Computed values

ordered Si0.75Ge0.25O2 [P3m1, no. 156]; PBEsol0; calculated band gap 7.40 eV
Rh-Co-Ni compound RhCo4Ni2 [R3m, no. 160], (11-20) slab, 5.1 Å film; PBE; net magnetic moment 1.38 μB per atom
WGeSi [P4/mmm], Zn substituting for Si, 12.5% Zn; PBE; density of states within about 0.4 eV of the Fermi level 0.273 states/eV per atom
In3PAs2 [C2221, no. 20], (110) slab, 17.1 Å film; LDA (remark: doubtful: it includes the strain energy of another functional's geometry); surface energy 0.90 J/m²
B1 GaN; r2SCAN; volume 9.5 Å³ per atom [observed: GaN (P63mc): volume = 11.52 Å³/atom (diffraction)]
L10-ordered GaMn; LDA; density of states within about 0.2 eV of the Fermi level 0.534 states/eV per atom; mean Fermi velocity 4.660 10⁵ m/s; spin polarisation near the Fermi level -28.38 %; largest spin moment on one atom 2.416 μB
Ge4Si3C [P3m1, no. 156], (11-20) slab, 5.6 Å film; LDA; density of states within about 0.2 eV of the Fermi level 0.250 states/eV per atom
Pd5PtGe3 [Amm2], (010) surface, 11.5 Å film; PET-OMAD-S (machine-learned potential); surface energy 1.46 J/m²
Fe-Co-Ni compound Fe2CoNi [P4/mmm, no. 123], copper-on-cobalt substitution (CuCo), 25% Cu; PBEsol; density of states within about 0.4 eV of the Fermi level 1.073 states/eV per atom; spin polarisation near the Fermi level -70.89 %; net spin moment of the cell 30.33 μB; largest spin moment on one atom 2.772 μB
Ta2Te (tantalum telluride) [P4/nmm, no. 129], sheet, 2 layers; r2SCAN; work function 3.79 eV
YFe2Si2 (yttrium iron silicide) [I4/mmm, no. 139], (100) slab, 3.9 Å film; PBEsol (remark: doubtful); work function 4.37 eV
MgS (magnesium sulfide) [P63mc, no. 186], antimony-on-sulfur substitution (SbS) (site 3 of 4), 3.12% Sb; HSE06 (remark: doubtful); net spin moment of the cell 1 μB; largest spin moment on one atom 0.352 μB
Sc2TaVO8 [I-4]; r2SCAN; formation energy -3.27 eV per atom
diamond cubic Si, (110) slab, 3.8 Å film, hydrogen-capped; LDA; ionization potential 5.21 eV
Y-V-Al compound YVAl6 [I4mm, no. 107], (100) slab, 10.0 Å film; LDA (remark: doubtful: it includes the strain energy of another functional's geometry); surface energy 1.46 J/m²
Hg2SSe [Cm], (010) surface, 4.3 Å film; PBEsol; mean distance to the nearest neighbour 2.478 Å; distance between the film's outermost nuclei 2.911 Å; shortest distance between two atoms 2.434 Å